Simulation summary

DFT-PBEsol predicts that a two-dimensional structure of As2Te3 has an ionization energy of 4.8 eV.
DFT-PBEsol gives hexagonal CaCdGeP2 (space group P63mc) a lowest optical phonon at the zone centre (negative if imaginary) of 33.32 cm⁻¹.
SevenNet-0 (machine-learned potential) predicts that trigonal TiSiC2 (space group P3m1) has a shear modulus (Hill average) of 58.72 GPa, a Young's modulus (Hill average) of 161.7 GPa, an elastic constant C11 of 324.6 GPa, an elastic constant C12 of 164.4 GPa, an elastic constant C13 of 162.0 GPa and an elastic constant C33 of 351.7 GPa.
DFT (LDA) predicts that monoclinic TiNb2TaO8 (space group Pm) has a net moment of 0.0 μB/atom.
When unstrained Na2CO3 (C2/m) is measured, the volume is 11.56 Å³/atom (295 K, diffraction). DFT-PBE gives Na2CO3 (space group C2/m) (+1.5% biaxial strain in the (001) plane) a volume of 12 Å³/atom.
DFT-r2SCAN gives hexagonal SnSSe (space group P63mc) a density of states within about 0.2 eV of the Fermi level of 0.337 states/eV per atom.
PBE0@PBE predicts that rhombohedral MgHfO3 (space group R32) has a calculated smallest direct gap of 7.340 eV.
SevenNet-l3i5+D3(BJ) (machine-learned potential) gives monoclinic MgZn2O3 (space group Cm) an energy of formation of -1.9 eV/atom.
PBE+D3(BJ) gives rhombohedral ordered InTe0.5Se0.5 (space group R3m) (-4.5% biaxial strain in the (0001) plane) a lattice constant a of 3.995 Å, a lattice constant c of 26.23 Å, a density of 5.993 g/cm³, a mean distance to the nearest neighbour of 2.721 Å, a shortest distance from Te to its first shell of neighbours of 2.794 Å and a longest distance from Te to its first shell of neighbours of 2.794 Å.
DFT-PBE predicts that a two-dimensional structure of Sb2Se2Te has an electron affinity of 4.8 eV.
DFT-PBEsol gives monoclinic TaVS5 (space group Pm) (at 1 GPa) a net moment of 0.0 μB/atom.
DFT-r2SCAN gives monoclinic Ca2HfCrO6 (space group Pm) a net moment of 0.2 μB/atom.
MACE-MPA-0 (machine-learned potential) gives orthorhombic ZrTi2O6 (space group C222) an energy of formation of -3.2 eV/atom.
SevenNet-l3i5 (machine-learned potential) predicts that Sc3SbSe3Te3 (space group Cm) has an energy of formation of -1.1 eV/atom.
SevenNet-0 (machine-learned potential) predicts that tetragonal MnCoNi6 (space group P4/mmm) (-1.6% biaxial strain in the (001) plane) has an energy relative to the unstrained cell of 3.593 meV/atom and a mean in-plane stress, positive in tension of -3.248 GPa.
PET-OMAD-S (machine-learned potential) gives tetragonal BaIn2 (space group P4/nmm) (-4.5% uniaxial strain along [110], other dimensions held) (remark: without LO-TO splitting) a top optical phonon of 138 cm-1.
PBE0@PBE predicts that triclinic Na4SnO4 (space group P-1) (-2% uniaxial strain along [001]) has a calculated smallest direct gap of 4.402 eV.
DFT (LDA) gives ScGa2In3N6 (space group C2/m) (+3% uniaxial strain along [001]) a mean electron mass of 0.13 m_e.
revPBE predicts that tetragonal Ir2ZnB2 (space group I4/mmm) (-3.6% biaxial strain in the (001) plane) has a lowest optical phonon at the zone centre (negative if imaginary) of 125.2 cm⁻¹.
DFT-PBEsol predicts that GaAlSb2 (space group P3m1) has a hole mass (harmonic mean over directions) of 0.086 m_e.
DFT-PBE predicts that GeCO4 (space group C2) (on the lattice of SiCO4) has a mean electron mass of 0.66 m_e.
DFT-PBE gives Zn6SeS2Te3 (space group P31m) a mean electron mass of 0.11 m_e.
DFT-r2SCAN predicts that Co2RhNiP2 (space group P-62m) (+2% uniaxial strain along [0001]) has a net moment of 0.3 μB/atom.
DFT-PBE gives tetragonal AgInV2O6 (space group P4/mmm) (at 4 GPa) (remark: doubtful) a largest spin moment on one atom of 0.263 μB.